DFT results

Mg$_6$STe$_5$ in #156 by PET-MAD-S 1.6 (machine-learned potential) (remark: without LO-TO splitting) => highest optical phonon frequency at Γ 376 1/cm
TiTaNbCo in #216 by PBEsol (remark: doubtful) => average Fermi velocity 2.598 10⁵ m/s
BAl$_6$N$_6$Sb in #160 by MACE-MPA-0 (machine-learned potential) => elastic stiffness constant C$_{11}$ 145.9 GPa, elastic stiffness constant C$_{12}$ 229.9 GPa, elastic stiffness constant C$_{13}$ 73.19 GPa, elastic stiffness constant C$_{33}$ 230.2 GPa, elastic stiffness constant C$_{44}$ 25.56 GPa
iron tetraboride in #58, +1% uniaxial strain along [010] by r2SCAN => computed band gap 0.0 eV; vs experiment: unstrained FeB4 (Pnnm): band gap = 0 eV (a metal, no gap)
Sr$_2$Pd$_4$As$_3$ in #119, -1% biaxial strain in the (001) plane by PBEsol => average volume per atom 20 Å^3/atom
Bi3Sb2S2 in C2/m by PET-OMAD-S (machine-learned potential) => average volume per atom 30 Å^3/atom
UNi4In in F-43m, +1.5% uniaxial strain along [110] by r2SCAN => magnetic moment per atom 0.3 Bohr magnetons per atom
C$_6$H$_{12}$Se$_2$ in #2, at 1.5 GPa by r2SCAN+D3(BJ)-ATM => average volume per atom 9 Å^3/atom
Pb$_3$CdSe$_4$ in #123 by PBEsol => formation enthalpy -0.5 eV atom⁻¹
Ti$_2$MoTe$_6$ in #187 by PBE0-1/3 (remark: doubtful: the step to a band edge, which was taken from another method's bands, may not hold here) => computed band gap 1.3 eV
LuScTa$_2$O$_8$ in #3, +0.75% biaxial strain in the (100) plane by r2SCANh => computed direct gap E$_g$,dir 5.499 eV
Ti$_5$Ru$_3$ in #123 by PET-OMat-S (machine-learned potential) (remark: without LO-TO splitting) => highest optical phonon frequency at Γ 334 1/cm
Y2Pt3PdAl2 in P3m1 by MACE-MPA-0 (machine-learned potential) => elastic stiffness constant C$_{44}$ 50.25 GPa, Poisson's ratio (Voigt–Reuss–Hill average) 0.307, longitudinal sound velocity v$_l$ (polycrystalline) 4.221 km/s, S-wave velocity of the polycrystalline material 2.226 km/s, Debye temperature from elastic constants 276.8 K
Ir5Pd in P4/mmm by MACE-MPA-0 (machine-learned potential) => wavenumber of the lowest-lying optical phonon at the Brillouin zone centre (negative if imaginary) 70.34 1/cm
Ga3N2As in R3, at 3 GPa by r2SCAN (remark: doubtful: the gap is so narrow that the bands may be crossed or inverted) => computed band gap 0.0 eV
LiLa2NbO6 in P21/c, -0.5% uniaxial strain along [001] by r2SCAN => m$_e$* 2.12 m0
Bi in Pnma, at 4 GPa by r2SCAN => average Fermi velocity 7.076 10⁵ m/s
AcLaTl$_2$Te$_3$Se in #12, +1% biaxial strain in the (001) plane, other dimensions held by r2SCAN => computed band gap 1.7 eV
ordered Hg$_{0.25}$Zn$_{0.75}$S in #215, P-42m order by HSE06 => energy relative to the ordered P$\bar{4}$3m structure -0.001 meV/atom
SrGaSiH in #156 by PBEsol+D3 => average volume per atom 18 Å^3/atom; vs experiment: volume = 19.00 Å³/atom (diffraction)
B$_4$P$_2$AsSb in #156 by optPBE-vdW (remark: without LO-TO splitting) => highest optical phonon frequency at Γ 736 1/cm
C11H20N2O3 in P1 by rMS-RPBEl (remark: doubtful) => directional harmonic mean hole mass ⟨1/m$_h$*⟩⁻¹ 4.478 m0
ordered Cd$_{0.6}$Zn$_{0.4}$Se$_{0.4}$Te$_{0.6}$ in #160, +4.5% shear strain between [1-100] and [0001] by MACE-MPA-0+D3(BJ) (machine-learned potential) => strain energy E$_s$ 2.177 meV/atom, tangential stress 0.510 GPa
CuAlSiTe$_4$ in #82 by DD-RSH-CAM => computed band gap 1.8 eV